We ran r2SCAN-L on SrCaPd$_{2}$Al$_{4}$Si$_{2}$ (#5) (remark: doubtful: it includes the strain energy of another functional's geometry) and found that its formation energy per atom is -0.57 eV/atom.
We ran PET-MAD-S 1.6 (machine-learned potential) on Hg$_{4}$ZnSeTe$_{4}$ (#8) and found that its formation energy per atom is -0.30 eV/atom.
When CaCu$_{2}$Al (#194) is calculated with HSE06 (remark: doubtful: it includes the strain energy of another functional's geometry), the formation energy per atom is -0.26 eV/atom.
When K$_{2}$VFCl$_{4}$ (#123) is calculated with LDA (remark: doubtful: it includes the strain energy of another functional's geometry), the formation energy per atom is -2.07 eV/atom.
We ran RPA@r2SCAN on Ni$_{2}$HfGe$_{2}$ (#139) and found that its formation energy per atom is -0.44 eV/atom.
We ran HSE06 on Ta$_{4}$ReWMnCr (#25) and found that its formation energy per atom is 0.05 eV/atom.
We ran TM on SrPdPO6 (P312) and found that its formation energy per atom is -1.71 eV/atom.
We ran LDA on W$_{3}$VS$_{2}$Se$_{4}$Te$_{2}$ (#156) (remark: doubtful: it includes the strain energy of another functional's geometry) and found that its formation energy per atom is -0.57 eV/atom.
When C$_{42}$F$_{28}$ (#2) is calculated with PBEsol+D3(BJ) (remark: doubtful: it includes the strain energy of another functional's geometry), the formation energy per atom is -0.62 eV/atom.
When MnAl$_{2}$Si (#194) is calculated with r2SCAN, the formation energy per atom is -0.20 eV/atom.
We ran r2SCAN on In4Al3NAs6 (R3m) and found that its formation energy per atom is -0.35 eV/atom.
We ran r2SCAN-L on LuGaSn2 (P4/nmm) (remark: doubtful: it includes the strain energy of another functional's geometry) and found that its formation energy per atom is -0.27 eV/atom.
We ran PET-OMat-S (machine-learned potential) on Ti$_{5}$Al$_{3}$ (#140) and found that its formation energy per atom is -0.27 eV/atom.
We ran MACE-MPA-0 (machine-learned potential) on Pb$_{2}$Hg$_{2}$SSe$_{3}$ (#160) and found that its formation energy per atom is -0.27 eV/atom.
When MgSc2Ni (P4/mmm) is calculated with r2SCAN, the formation energy per atom is -0.28 eV/atom.
We ran PBEsol on InBi (#194) and found that its formation energy per atom is 0.07 eV/atom.
We ran PET-OMat-S (machine-learned potential) on KGaBiH (#156) and found that its formation energy per atom is -0.24 eV/atom.
We ran r2SCAN+rVV10 on CdIn$_{2}$HfO$_{6}$ (#187) (remark: doubtful: it includes the strain energy of another functional's geometry) and found that its formation energy per atom is -2.10 eV/atom.
When AuSO$_{4}$ (#82) is calculated with revTPSS (remark: doubtful: it includes the strain energy of another functional's geometry), the formation energy per atom is -0.63 eV/atom.
In the lab, Al4C3 (R-3m) shows a formation enthalpy of -51.6 kcal/mol (298 K). We ran vdW-DF-C09 on rhombohedral Al$_{4}$C$_{3}$ (remark: doubtful: it includes the strain energy of another functional's geometry) and found that its formation energy per atom is -0.12 eV/atom.
When a two-dimensional crystal of SnGeSb$_{4}$Se$_{8}$ is calculated with PBEsol, the formation energy per atom is -0.25 eV/atom.
We ran PET-OMat-S (machine-learned potential) on AgAu$_{2}$CuIn$_{2}$ (#156) and found that its formation energy per atom is -0.03 eV/atom.
When Ir$_{3}$Pd$_{5}$ (#123) is calculated with vdW-DF2, the formation energy per atom is 0.13 eV/atom.
We ran MACE-MPA-0 (machine-learned potential) on NiCu$_{5}$ (#164) and found that its formation energy per atom is 0.00 eV/atom.
When Y2Fe3CoGe4 (C222) is calculated with PBEsol, the formation energy per atom is -0.59 eV/atom.
We ran LDA on ordered PtSe$_{1.75}$Te$_{0.25}$ (#156) (remark: doubtful: it relaxed to a cell whose proportions differ from the given one's by over 8%) and found that its formation energy per atom is -0.41 eV/atom.
When HgPbF$_{6}$ (#148) is calculated with LDA (remark: doubtful: it includes the strain energy of another functional's geometry), the formation energy per atom is -1.93 eV/atom.
We ran HSE06 on Mg$_{2}$CdS$_{2}$Te (#156) (remark: doubtful: it includes the strain energy of another functional's geometry) and found that its formation energy per atom is -1.02 eV/atom.
When Ba2AgIn4Al3 (P-4m2) is calculated with LDA, the formation energy per atom is -0.36 eV/atom.
Experimentally, Bi2WO6 (Pca21) has a formation enthalpy of -1441 kJ/mol (oxide-melt solution calorimetry). We ran r2SCAN on Bi2WO6 (C2/m) (remark: doubtful: it includes the strain energy of another functional's geometry) and found that its formation energy per atom is -1.84 eV/atom.
When ordered Si$_{0.75}$Ge$_{0.25}$C (#8) (Cm ordered phase, 42% dissimilar pairs) is calculated with HSE06, the formation energy per atom is -0.13 eV/atom.
We ran BEEF-vdW on LaPdGa$_{2}$ (#63) and found that its formation energy per atom is -0.76 eV/atom.